Task: estimate the LDA result for Zn2ScPd2 (C2/m).
Answer: V/N 14.6 A^3/atom

Q: What does r²SCAN give for La2ZnGa (P4/mmm)?
A: The V/N is 26.7 A^3/atom.

Q: What does PET-OMat-S (machine-learned potential) give for SiGe4C (P3m1) (3 GPa)?
A: The V/N is 18.6 A^3/atom.

Task: estimate the HSE06 result for Ta3W2Ti (Cmm2).
Answer: V/N 17.1 A^3/atom

Q: What does PBEsol give for Au5Pb (R32)?
A: The V/N is 18.5 A^3/atom.

Task: estimate the PBEsol result for alpha-germanium nitride (uniaxial strain ∥ [11-20]: +1.2%).
Answer: V/N 12.5 A^3/atom

Q: What does optB88-vdW give for YCoC2 (Amm2)?
A: The V/N is 12.1 A^3/atom.

Task: estimate the PBEsol result for Cs2MgH4 (I4/mmm) (biaxial ε∥ = +1.2%, (100) plane).
Answer: V/N 19.1 A^3/atom
Experiment gives unstrained Cs2MgH4 (Pnma) a volume of 23.59 Å³/atom (diffraction).

Task: estimate the LDA result for LiGaSTe (Cc).
Answer: V/N 23.4 A^3/atom

Q: What does HSEsol+SOC give for Ni2AuCd (P4/mmm)?
A: The V/N is 13.7 A^3/atom.

Q: What does PBEsol+D3(BJ) give for Ag2CdGeS4 (I-4) (+0.75% biaxial strain in the (001) plane)?
A: The V/N is 21.8 A^3/atom.

Task: estimate the r²SCAN result for rock-salt barium telluride.
Answer: V/N 44.0 A^3/atom
In the lab, it shows a volume of 42.62 Å³/atom (diffraction).

Task: estimate the PBEsol result for BaMg2O3 (Immm).
Answer: V/N 13.1 A^3/atom

Q: What does PBEsol give for Mg3Sr (Fm-3m)?
A: The V/N is 27.6 A^3/atom.

Task: estimate the rVV10 result for SbScS2Te (Cm).
Answer: V/N 26.6 A^3/atom

Q: What does r²SCAN give for ordered Ga0.25Al0.75N (R3m) (12 GPa)?
A: The V/N is 10.1 A^3/atom.